Ga$_{2}$NSb (space group Pmc2$_{1}$) by WC -> calculated band gap 0.00 eV
ZrPt$_{2}$SSe$_{5}$ (space group P3m1) by r²SCAN+rVV10 -> calculated band gap 0.16 eV
Y2CuAu (space group Fm-3m) by vdW-DF-C09 -> calculated band gap 0.00 eV
Ta$_{2}$V$_{3}$ (space group Fmmm), under 8 GPa by PBEsol -> calculated band gap 0.00 eV
In2AlN2P (space group P3m1) by TASK -> calculated band gap 0.00 eV
YSc2AlN4 (space group R3m) by CAM-B3LYP -> calculated band gap 4.42 eV
SrZnSi (space group I4$_{1}$md) by HSE06 -> calculated band gap 0.00 eV
CdSn$_{3}$Se$_{4}$ (space group P4/mmm) by TM -> calculated band gap 0.00 eV
Cd$_{2}$Zn$_{2}$S$_{3}$Te (space group R3m), -1% equibiaxial strain in (0001) by PBEsol -> calculated band gap 0.00 eV
TaGaCo$_{2}$ (space group I4/mmm) by PBEsol+SOC -> calculated band gap 0.00 eV
ordered Hf$_{0.5}$Zr$_{0.5}$O$_{2}$ (space group Cmmm), under 3 GPa by HSE06 -> calculated band gap 5.24 eV
AlTaO$_{4}$ (space group F-43m), in the AlVO$_{4}$ lattice by PBEsol -> calculated band gap 5.15 eV
SnO$_{2}$ (space group Pbca), +1.5% equibiaxial strain in (001), other strain components zero by CAM-B3LYP (remark: doubtful: this method may have relaxed the cell to another structure than the given one) -> calculated band gap 5.19 eV [measured: SnO2 (phase not stated): band gap 3.5 eV (approximate value, undoped n-type)]
TlSnSe3 (space group P-31m) by HSE06+D3(BJ) -> calculated band gap 0.00 eV
TiMo$_{3}$ (space group P4/mmm) by HSE06 -> calculated band gap 0.00 eV
Ba2InPO6 (space group Fm-3m), +2.25% biaxial strain in the (001) plane, other dimensions held by HSE06 -> calculated band gap 1.77 eV
Y2CS (space group R3m) by PBEsol0 -> calculated band gap 1.72 eV
Ga$_{2}$Al$_{2}$PAs$_{3}$ (space group Fmm2), +1.5% equibiaxial strain in (001) by HSE06 -> calculated band gap 1.88 eV
V$_{2}$Pb (space group I4/mmm) by HSE06 -> calculated band gap 0.00 eV
NbO (space group Pm-3m), +1% [111] uniaxial strain by HSE12s -> calculated band gap 0.00 eV [measured: unstrained NbO (Pm-3m): band gap 0 eV (a metal, no gap)]
Y2CuGa (space group Fm-3m) by rSCAN -> calculated band gap 0.00 eV
Pb$_{2}$OFBr (space group Cmme) by HSEsol -> calculated band gap 3.05 eV
InAl2As2Sb (space group Pm) by r²SCAN0 -> calculated band gap 1.79 eV
MgScCu$_{2}$ (space group Fm-3m) by HSEsol -> calculated band gap 0.00 eV